PbMgSSe (space group P4/mmm) by LDA => volume 22.8 Å³ per atom
cubic BaFeO3 by MS2 (remark: doubtful: the k-mesh, or the interpolation on it, may be too coarse) => magnetic moment 0.70 μB per atom; vs experimental value: saturation moment per atom = 0.7 μB (cubic perovskite, powder, in a saturating field, magnetisation)
GeSi2N4 (space group R3m), -1.5% uniaxial strain parallel to [0001] by LDA => calculated band gap 2.31 eV
Sn5Ge7 (space group P3), +1.2% shear deformation between [0001] and [11-20] by PW91 => density of states within about 0.4 eV of the Fermi level 0.104 states/eV per atom
RuCoNiGe6 (space group P3m1) by MACE-MPA-0 (machine-learned potential) => bulk modulus 121 GPa
GaAl2F9 (space group P4/mmm) by PBEsol => calculated smallest direct gap 5.705 eV
NiPd (space group R-3m) by PET-OMat-S (machine-learned potential) => formation energy 0.05 eV per atom
MgZnO2 (space group R-3m) by PBE0@PBE => calculated band gap 5.19 eV; vs experimental value: MgZnO2 (alloy, P63mc): band gap = 4.5 eV (film)
MoWS4 (space group P-6m2) by rev-vdW-DF2 => hole mass (harmonic mean over directions) 0.730 m_e
Pb2TiZrO6 (space group I4mm) by mBJ => calculated smallest direct gap 3.318 eV
SrZrSb2 (space group R-3m) by PBEsol => formation energy -0.84 eV per atom
Mg5ZnO6 (space group Cmmm), ε_biax = -0.5% in the (001) plane by LDA => energy relative to the unstrained cell 0.497 meV/atom, mean in-plane stress, positive in tension -1.736 GPa
SnGeSi2O8 (space group Cmmm), at 15 GPa by PBEsol => lattice constant a 6.030 Å, lattice constant b 6.162 Å, lattice constant c 5.684 Å, density 5.905 g/cm³, mean distance to the nearest neighbour 1.793 Å, shortest distance from O to its first shell of neighbours 1.739 Å
Ir2PtCuAl8 (space group C222), +2.4% uniaxial strain parallel to [001] by PBEsol => longest distance from Pt to its first shell of neighbours 2.619 Å, mean transverse strain -0.771 %
Pb2TiSnO6 (space group I4mm) by revPBE (remark: doubtful: it includes the strain energy of another functional's geometry) => formation energy -1.64 eV per atom
Al3PAs2 (space group I-4m2) by r²SCAN => bulk modulus 81 GPa